Within DFT-PBEsol, GaAl3La2 [Pmm2, no. 25] is found to have a volume of 24.2 Å³ per atom.

Within DFT-PBEsol, Pb3SnSTe3 [R3m] is found to have a volume of 30.7 Å³ per atom.

Within DFT (r2SCAN), Na2Li2SrP2 [R-3m] is found to have a volume of 20.9 Å³ per atom.

Within hybrid DFT (HSE06), Ir3Mn [Pm-3m, no. 221] (remark: doubtful) is found to have a volume of 14.1 Å³ per atom.

Within HSE12s, AuAgCs2Te2 [Amm2, no. 38] is found to have a volume of 37.6 Å³ per atom.

PtAsTe [Pmn21, no. 31] was studied in HISS, where its volume equals 21.8 Å³ per atom.

CdScKF6 [P312, no. 149] was studied in DFT-PBEsol, where its volume equals 17.4 Å³ per atom.

Pb2CaSrTeSe2S [Pm, no. 6] was studied in hybrid DFT (HSE06), where its volume equals 29.8 Å³ per atom.

trititanium aluminide (Ti3Al) [P63/mmc, no. 194] was studied in SevenNet-l3i5 (machine-learned potential), where its volume equals 16.7 Å³ per atom. As measured, Ti3Al (P63/mmc) has a volume of 16.72 Å³/atom (300 K, diffraction).

Ni7Ge [Fm-3m] was studied in DFT (r2SCAN), where its volume equals 10.8 Å³ per atom.

cubic rhenium trioxide [Pm-3m, no. 221] was studied in PET-OMAD-S (machine-learned potential), where its volume equals 13.2 Å³ per atom. In experiments on it, the volume is 13.02 Å³/atom (diffraction).

Within DFT-PBEsol, InSr3O [Pm-3m, no. 221] is found to have a volume of 27.3 Å³ per atom.

SnHgAg2Se4 [I-42m, no. 121] was studied in BEEF-vdW, where its volume equals 30.2 Å³ per atom. In experiments on SnHgAg2Se4 (Pmn21), the volume is 27.13 Å³/atom (diffraction).

Tl2HgTe2 [P21/m] was studied in DFT (LDA), where its volume equals 30.8 Å³ per atom.

Within BEEF-vdW, Sn2AuNi2Pd [Cmmm, no. 65] is found to have a volume of 18.8 Å³ per atom.

AlRuBiLaO6 [R3, no. 146] (at a pressure of 3 GPa) was studied in BEEF-vdW, where its volume equals 11.9 Å³ per atom.

Sr2YAgTe4 [P2/m] was studied in DFT-PBEsol, where its volume equals 31.7 Å³ per atom.

GeSSe [P-3m1, no. 164] was studied in rVV10, where its volume equals 22.1 Å³ per atom.

Al4As3Bi [Amm2, no. 38] was studied in PET-OMAD-S (machine-learned potential), where its volume equals 24.9 Å³ per atom.

ZnMg6S2Se5 [R3m, no. 160] was studied in DFT-PBEsol, where its volume equals 24.5 Å³ per atom.

InAlPSb [Pmm2] (at 3 GPa) was studied in DFT-PBEsol, where its volume equals 25.7 Å³ per atom.

GaBr2Cl [P1, no. 1] was studied in rVV10, where its volume equals 26.7 Å³ per atom.

Within LDA+U, VCsI3 [P63/mmc, no. 194] (remark: not the ground state) is found to have a volume of 36.2 Å³ per atom. Measurements on it find a volume of 38.72 Å³/atom (diffraction).

CsRbO2 [Imm2] was studied in DFT (r2SCAN), where its volume equals 24.4 Å³ per atom.